Computed values

## C1 Ta1, thin film exposing the (11$\bar{2}$0) face, thickness ≈ 8 Å, W substituted for the outermost Ta
PW91 results
work function: 4.6 eV

## Al1 Au1 Sn2 (space group P$\bar{3}$m1), (11$\bar{2}$0) face, 6.8-Å-thick slab
DFT-PBEsol results
work function: 4.4 eV

## Pd4 Se1 (space group P$\bar{4}$2$_{1}$c), (001) face, 8.5-Å-thick slab
DFT-PBEsol results
work function: 4.8 eV

## Mn1 Ni2 P2 Sc1 (space group Pmc2$_{1}$), (010) face, 6.9-Å-thick slab
DFT-PBE results
work function: 2.7 eV

## C2 Si1 W1 (space group R3m), (11$\bar{2}$0) face, 4.6-Å-thick slab
DFT-PBEsol results
work function: 4.7 eV

## C1 Ge2 Si1 (space group R3m), (11$\bar{2}$0) face, 5.3-Å-thick slab
DFT (LDA) results
work function: 4.7 eV

## MnFe3 (space group Cmmm), (010) surface, 4.0 Å film
DFT-r2SCAN results
remark: doubtful
work function: 4.8 eV

## Cu, thin film exposing the (001) face, film thickness ~7 Å
DFT-PBEsol results
work function: 4.6 eV

## K2TlIn (space group F-43m), (110) surface, 8.7 Å film
DFT-PBE results
work function: 2.1 eV

## Si1 Ti1, thin film exposing the (100) face, thickness ≈ 10 Å, V substituted for the outermost Si
vdW-DF2 results
work function: 3.3 eV

## Au1 Cu1 Sn2, thin film exposing the (10$\bar{1}$0) face, thickness ≈ 8 Å, Ag substituted for the outermost Sn
PW91 results
work function: 4.3 eV

## B2 IrAl (space group Pm$\bar{3}$m), (110) face, 6.3-Å-thick slab
DFT-PBE results
work function: 4.9 eV

## In1 N2 Y1 (space group P4/mmm), (110) face, 9.6-Å-thick slab
DFT-PBE results
work function: 3.7 eV

## 3R-MoSSe (space group R3m), sheet, 4 layers
DFT-HSE06 results
remark: doubtful: the step to a band edge, which was taken from another method's bands, may not hold here
work function: 3.5 eV

## alpha-TiPt, (001) face, 4.8-Å-thick slab
DFT-PBEsol results
work function: 4.3 eV

## Cr1 Pt4 V1 (space group C2/m), (100) face, 8.4-Å-thick slab
DFT-PBE results
remark: not the ground state
work function: 5.0 eV

## hexagonal Ni$_{3}$Sn, (0001) face, 4.2-Å-thick slab
DFT-PBEsol results
work function: 4.7 eV

## Bi2 Ca1 (space group Cmcm), (001) face, 11.3-Å-thick slab
DFT-r2SCAN results
work function: 3.9 eV

## Al5 Cu1 (space group Cmmm), (100) face, 7.9-Å-thick slab
DFT-PBE results
work function: 4.4 eV

## As2 Ni1 Sn1 (space group R3m), (11$\bar{2}$0) face, 8.0-Å-thick slab
DFT-PBE results
work function: 4.3 eV

## Si-II, (001) face, 7.2-Å-thick slab
RPBE results
work function: 4.4 eV
expt.: Si (Fd-3m): work function = 4.85 eV (single crystal, (001) face, 2x1 reconstructed clean surface)

## TiSSe (space group P3m1), sheet, 3 layers
MS2 results
remark: doubtful
work function: 5.6 eV

## rock-salt HfC, (001) face, 9.3-Å-thick slab
WC+SOC results
work function: 4.0 eV
expt.: HfC (Fm-3m): work function = 4.63 eV

## delta′-NbN (space group P63/mmc), (10-10) surface, 5.1 Å film
DFT-PBE results
work function: 3.5 eV
expt.: NbN (phase not stated): work function = 3.92 eV